* TaMo₂N₄ in P6₃/mmc: r2SCAN ΔEf -0.5 eV per atom
* NaTaSe₂ in P6₃/mmc: r2SCAN+rVV10 shear elastic modulus 49 GPa, Young's modulus E 121 GPa
* HPO₃ in P2₁: r2SCAN+U+rVV10 ΔEf -1.9 eV per atom; vs experimental value: HPO3 (phase not stated): formation enthalpy -948.5 kJ/mol (single crystal, 298.15 K, relative to white phosphorus)
* FeB-type hafnium monosilicide: r2SCAN V/N 17 Å³ per atom; vs experimental value: volume 16.97 Å³/atom (diffraction)
* elemental silver in C2/m, spin polarisation off: r2SCAN+rVV10 V/N 19 Å³ per atom; vs experimental value: Ag (Fm-3m): volume 16.87 Å³/atom (diffraction)
* Ru₃Be(101̄1) surface in P6₃/mmc: r2SCAN work function 4.7 eV
* Hf4Ta2TlB8Bi in Imm2: PBEsol bulk modulus B 147 GPa
* PdSe₂O₅ in C2/c: r2SCAN+rVV10 theoretical VBM–CBM gap 1.2 eV
* SrNi₇Al₈ in R3m, compare: mixture: RPBE against the same mixture relaxed again energy above the competing-phase mixture (RPBE) 41 meV atom⁻¹
* strontium selenite in P2₁/c: r2SCAN+rVV10 total magnetic moment per atom 0.0 Bohr magnetons per atom
* Ag₃₁SbO₁₆N₁₆S₈ in P1: r2SCAN minimum directional electron effective mass 0.78 mₑ, largest principal value of the conduction-band effective mass tensor 1.40 mₑ, energy of the next band above the CBM at the same k-point, relative to the CBM 0.37 eV, minimum CB to CB+1 separation ΔE_min around the CBM 0.27 eV, magnitude of the exchange splitting of the conduction band edge 0.00 eV, effective hole mass mh* along the direction of smallest mass 3.00 mₑ
* Cs2Ag2PdTe3 in P21/m: r2SCAN+rVV10 theoretical VBM–CBM gap 0.0 eV